Within r²SCAN, monoclinic Zn2(BO3)(OH) in P2_1, #4 is found to have a K/G of 1.31, a vl of 4.03 km s⁻¹, a shear wave velocity of 2.48 km s⁻¹, a mean sound speed of 2.74 km s⁻¹, a Debye temperature (ΘD) of 359 K and a lower limit of lattice thermal conductivity of 0.97 W m-1 K-1.

Within r²SCAN, tetragonal Ti2Pd9Bi in P4/mmm, #123 (remark: metallic, and in good metals electrons carry most of the heat) is found to have a K/G of 2.73, a vl of 4.75 km s⁻¹, a shear wave velocity of 2.36 km s⁻¹, a mean sound speed of 2.64 km s⁻¹, a Debye temperature (ΘD) of 315 K and a lower limit of lattice thermal conductivity of 0.84 W m-1 K-1.

hexagonal ErPdPb in P-62m, #189 was studied in r²SCAN (remark: metallic, and in good metals electrons carry most of the heat), where its K/G equals 2.30, its vl equals 3.54 km s⁻¹, its shear wave velocity equals 1.86 km s⁻¹, its mean sound speed equals 2.08 km s⁻¹, its Debye temperature (ΘD) equals 220 K and its lower limit of lattice thermal conductivity equals 0.51 W m-1 K-1.

Within r²SCAN, ScRhAs in P-62m (remark: metallic, and in good metals electrons carry most of the heat) is found to have a K/G of 2.38, a vl of 5.71 km s⁻¹, a shear wave velocity of 2.96 km s⁻¹, a mean sound speed of 3.31 km s⁻¹, a Debye temperature (ΘD) of 389 K and a lower limit of lattice thermal conductivity of 1.0 W m-1 K-1.

As measured, ZnS (F-43m) has a transverse speed of sound of 2.776 km/s (295 K, Voigt-Reuss-Hill average of measured elastic constants). As measured, ZnS (phase not stated) has a longitudinal speed of sound of 5.51 km/s. As measured, ZnS (zincblende, F-43m) has a Debye temperature of 339 K (calorimetric, low-temperature limit). Within r²SCAN, hexagonal ZnS in P6_3mc, #186 is found to have a K/G of 2.20, a vl of 5.53 km s⁻¹, a shear wave velocity of 2.94 km s⁻¹, a mean sound speed of 3.29 km s⁻¹, a Debye temperature (ΘD) of 363 K and a lower limit of lattice thermal conductivity of 0.87 W m-1 K-1.

Sr3LaFe4O12 in Im-3m was studied in r2SCAN+U (remark: metallic, and in good metals electrons carry most of the heat), where its K/G equals 1.75, its vl equals 7.22 km s⁻¹, its shear wave velocity equals 4.11 km s⁻¹, its mean sound speed equals 4.57 km s⁻¹, its Debye temperature (ΘD) equals 602 K and its lower limit of lattice thermal conductivity equals 1.7 W m-1 K-1.

MgPt5 in Cmmm was studied in r²SCAN (remark: metallic, and in good metals electrons carry most of the heat), where its K/G equals 2.60, its vl equals 4.33 km s⁻¹, its shear wave velocity equals 2.18 km s⁻¹, its mean sound speed equals 2.45 km s⁻¹, its Debye temperature (ΘD) equals 294 K and its lower limit of lattice thermal conductivity equals 0.79 W m-1 K-1.

Within r2SCAN+rVV10, Na2CaCeSe4 in P2/m is found to have a K/G of 1.65, a vl of 4.02 km s⁻¹, a shear wave velocity of 2.33 km s⁻¹, a mean sound speed of 2.58 km s⁻¹, a Debye temperature (ΘD) of 260 K and a lower limit of lattice thermal conductivity of 0.55 W m-1 K-1.